## orthorhombic As2In3P (Imm2)
GGA-PBEsol results
ΔHf: -0.19 eV/atom

## rhombohedral ordered Ge1.5Si1.5N4 (R-3m)
GGA-PBE results
ΔHf: -0.33 eV/atom

## trigonal C2SiW (P3m1)
PW91 results
remark: doubtful: it includes the strain energy of another functional's geometry
ΔHf: 0.20 eV/atom

## trigonal Ge2Sb2Se5 (P-3m1)
rVV10 results
ΔHf: -0.26 eV/atom

## monoclinic Bi3SbSe3Te3 (Pm), ultrathin sheet, 1 layer
PBE+D3 results
remark: doubtful: it includes the strain energy of another functional's geometry
ΔHf: -0.19 eV/atom

## hexagonal C2MoTa (P-6m2)
r2SCAN meta-GGA results
ΔHf: -0.26 eV/atom

## tetragonal CuLaOSe (P4/nmm)
GGA-PBE results
remark: doubtful: it includes the strain energy of another functional's geometry
ΔHf: -1.95 eV/atom

## pseudobrookite-type MgO5Ti2
MACE-MPA-0+D3(BJ) (machine-learned potential) results
ΔHf: -3.19 eV/atom
measured: formation enthalpy = -2509 kJ/mol (298 K, NIST-JANAF thermochemical tables)

## rhombohedral AlAsInSb (R3m)
GGA-PBE results
ΔHf: -0.18 eV/atom

## hexagonal ordered TiSi0.5Ge0.5 (P-6m2)
r2SCAN meta-GGA results
remark: doubtful: it includes the strain energy of another functional's geometry
ΔHf: -0.44 eV/atom

## trigonal Co2Rh (P-3m1)
GGA-PBEsol results
remark: doubtful: it includes the strain energy of another functional's geometry
ΔHf: 0.10 eV/atom

## half-Heusler HfNiSn (F-43m)
LAK results
remark: doubtful: it includes the strain energy of another functional's geometry
ΔHf: -0.52 eV/atom

## Sr2AlInSn2 (P63mc)
PET-MAD-S 1.6 (machine-learned potential) results
ΔHf: -0.57 eV/atom

## AuCu3Sn4 (P-3m1)
r2SCAN meta-GGA results
ΔHf: -0.03 eV/atom

## orthorhombic ordered Sc0.75In0.25N (Cmmm)
GGA-PBE results
ΔHf: -1.34 eV/atom

## Ga2Al2Sb3As (R3m)
PET-MAD-S 1.6 (machine-learned potential) results
ΔHf: -0.30 eV/atom